At the r2SCAN+SOC level, trigonal CNVW [P3m1, no. 156] (-0.8% uniaxial strain parallel to [11-20]) shows an atomic volume of 10 Å^3/atom.

According to LAK, cubic AlIrMnTa [F-43m, no. 216] (+1.5% uniaxial strain parallel to [111]) has an atomic volume of 15 Å^3/atom.

At the DFT (PBEsol) level, rhombohedral cadmium carbodiimide (CdCN2) [R-3m, no. 166] (under biaxial strain of +0.8% in the (11-20) plane) shows an atomic volume of 13 Å^3/atom. Experimentally, unstrained CdCN2 (R-3m) has a volume of 13.10 Å³/atom (diffraction).

According to TPSS, Ru [R-3m] has an atomic volume of 14 Å^3/atom. Measurements on Ru (P63/mmc) find a volume of 13.55 Å³/atom (diffraction).

According to r2SCAN meta-GGA, Au3Ge [Pm-3m] has an atomic volume of 18 Å^3/atom.

At the PET-OMAD-S (machine-learned potential) level, orthorhombic Al2InMg3Y6 [Immm, no. 71] shows an atomic volume of 25 Å^3/atom.

At the DFT (PBEsol) level, tetragonal titanium orthosilicate (TiSiO4) [I-4, no. 82] shows an atomic volume of 21 Å^3/atom.

According to r2SCAN+D3(BJ), zinc-blende boron nitride (-1% uniaxial strain parallel to [001]) has an atomic volume of 6 Å^3/atom. Experimentally, unstrained BN (F-43m) has a volume of 5.91 Å³/atom (diffraction).

At the r2SCAN meta-GGA level, rhombohedral CdPb4STe4 [R-3m, no. 166] (+3% uniaxial strain parallel to [1-100]) shows an atomic volume of 32 Å^3/atom.

According to DFT (PBEsol), triclinic scandium dioxide (ScO2) [P-1, no. 2] has an atomic volume of 11 Å^3/atom.

At the SevenNet-l3i5 (machine-learned potential) level, orthorhombic AgCaGe2Mn [F222, no. 22] shows an atomic volume of 20 Å^3/atom.

At the r2SCAN meta-GGA level, η-AuSn4 [Ccce, no. 68] (-1.5% uniaxial strain parallel to [100]) shows an atomic volume of 25 Å^3/atom. In experiments on unstrained AuSn4 (Aea2), the volume is 24.84 Å³/atom (diffraction).